Simulation summary

Within B3LYP, tetragonal CsZn4P2As (space group P4/mmm, tetragonal) is found to have a calculated smallest valence-to-conduction band gap at the same k-point of 1.193 eV.

tetragonal CaTaNbIr3 (space group I4/mmm, tetragonal) was studied in PET-OMat-S (machine-learned potential), where its bulk elastic modulus equals 140 GPa.

Within HSE12s, tetragonal Ti4O5 (space group I4/m, tetragonal) (-1% biaxial strain parallel to (001)) is found to have a DOS within ~0.2 eV of EF of 0.201 states/eV per atom, a strain energy Es of 3.358 meV/atom and a mean biaxial stress (tension positive) of -5.567 GPa.

tetragonal MgCu2TiTe4 (space group I-4, tetragonal) was studied in r²SCAN, where its E_f equals -0.5 eV per atom.

hexagonal MnAl6Si2 (space group P-62m, hexagonal) was studied in r2SCAN+SOC, where its DOS within ~0.2 eV of EF equals 0.282 states/eV per atom.

orthorhombic HfRh5 (space group Cmmm, orthorhombic) (+0.5% biaxial strain parallel to (001)) was studied in HSE12s, where its calculated bandgap energy equals 0.0 eV.

monoclinic Ni4Co4Si3Ge (space group Pm, monoclinic) was studied in PET-OMat-S (machine-learned potential), where its modulus of rigidity (Hill average) equals 78.86 GPa, its Young's modulus (Voigt–Reuss–Hill average) equals 209.1 GPa, its polycrystalline Poisson's ratio ν (Hill average) equals 0.326, its polycrystalline longitudinal elastic wave velocity vl equals 6.224 km s⁻¹, its aggregate shear-wave velocity VS equals 3.165 km s⁻¹ and its ΘD (elastic) equals 474.4 K.

Within r²SCAN, orthorhombic MgHg3Se2Te2 (space group Cmmm, orthorhombic) is found to have a DOS within ~0.2 eV of EF of 0.385 states/eV per atom.

Within GGA-PBEsol, monoclinic Cr3W6Re2 (space group C2/m, monoclinic) is found to have a ΘD (elastic) of 388.1 K.

Within HSE06, C14 TiCr2 (-1% biaxial strain parallel to (0001)) is found to have a volume of 13 Å³/atom. Experimentally, unstrained TiCr2 (P63/mmc) has a volume of 14.05 Å³/atom (diffraction).

cubic NaAc2RuSe6 (space group Fm-3m, cubic) was studied in LDA (remark: not the ground state), where its highest spin moment of any atom equals 0.669 μB.

Within LDA, cubic Heusler Mn3Ge is found to have an E_f of -0.1 eV per atom.